Computed values

According to DFT (PBEsol), Pb3HfZr2O9 (space group P4/mmm) (remark: doubtful) has a mean electron mass of 0.27 electron masses.
At the hybrid DFT (HSE06) level, Rb2PtI6 (space group Fm-3m) (+3% biaxial strain in the (001) plane, other dimensions held) shows a theoretical band gap of 1.32 eV. Measurements on unstrained Rb2PtI6 (Fm-3m) find an optical gap of 1.33 eV (powder).